In experiments on AgLaTiO4 (P4/nmm), the volume is 13.31 Å³/atom (diffraction). According to PET-MAD-S 1.6 (machine-learned potential), AgLaTiO4 (space group P4/nmm) has a volume per atom of 13.9 Å3/atom.